C12: calculated and measured

### CaWO4 (I41/a)
| source | value | notes |
|---|---|---|
| LDA | 86.94 GPa | calculated |
| r2SCAN | 68.29 GPa | calculated |
| PBE | 51.6 GPa | calculated |
| expt. | 62.6 GPa | tetragonal, single crystal, 298 K |
| expt. | 55.4 GPa | single crystal, 293 K |

### Er (P63/mmc)
| source | value | notes |
|---|---|---|
| PBEsol | 24.4 GPa | calculated |
| LDA | 22.6 GPa | calculated |
| PBE | 25.9 GPa | calculated |
| expt. | 30.5 GPa | hcp, single crystal, 298 K |
| expt. | 29.4 GPa | hexagonal, single crystal, 298 K |
| expt. | 29.26 GPa | hcp, 300 K, adiabatic |
| expt. | 29.29 GPa | hcp, 300 K |

### defect stannite HgIn2Te4
| source | value | notes |
|---|---|---|
| HSE06 | 23.3 GPa | calculated |
| PBEsol | 25.91 GPa | calculated |
| PBE0 | 24.2 GPa | calculated |
| expt. | 25.4 GPa | defect stannite, single crystal, ultrasonic pulse superposition |

### hcp Cd (P63/mmc)
| source | value | notes |
|---|---|---|
| r2SCAN | 47.5 GPa | calculated |
| PBEsol | 56.51 GPa | calculated |
| PBE | 43.6 GPa | calculated |
| expt. | 40.4 GPa | hcp, single crystal, 298 K |
| expt. | 39.5 GPa | single crystal, 300 K |
| expt. | 39.72 GPa | hcp, single crystal, 300 K, adiabatic |

### bcc Fe (Im-3m)
| source | value | notes |
|---|---|---|
| PBE | 149.5 GPa | calculated |
| PBEsol | 173.4 GPa | calculated |
| r2SCAN | 155.7 GPa | calculated |
| expt. | 135 GPa | single crystal, 293 K |
| expt. | 141 GPa | α, bcc, single crystal, 298 K |

### clausthalite (PbSe)
| source | value | notes |
|---|---|---|
| PBE0 | 13.7 GPa | calculated |
| PBEsol | 11.55 GPa | calculated |
| HSE06 | 13.18 GPa | calculated |
| expt. | 19.7 GPa | rock salt, 77.4 K |
| expt. | 19 GPa | cubic |
| expt. | 19.8 GPa | rock salt, 195.8 K |

### wulfenite (PbMoO4) (I41/a)
| source | value | notes |
|---|---|---|
| HSE06 | 65.3 GPa | calculated |
| r2SCAN | 70.9 GPa | calculated |
| PBE0 | 66.3 GPa | calculated |
| expt. | 68.3 GPa | experiment of Coquin 1971 |
| expt. | 63.2 GPa | single crystal, 293 K |
| expt. | 68 GPa | ultrasound velocities |

### portlandite (Ca(OH)2)
| source | value | notes |
|---|---|---|
| revTPSS | 30.8 GPa | calculated |
| PBE | 29.2 GPa | calculated |
| PBEsol | 34.9 GPa | calculated |
| expt. | 30.2 GPa | single crystal, Brillouin scattering |
| expt. | 36.18 GPa | portlandite |
| expt. | 32 GPa | portlandite, single crystal, Brillouin spectroscopy |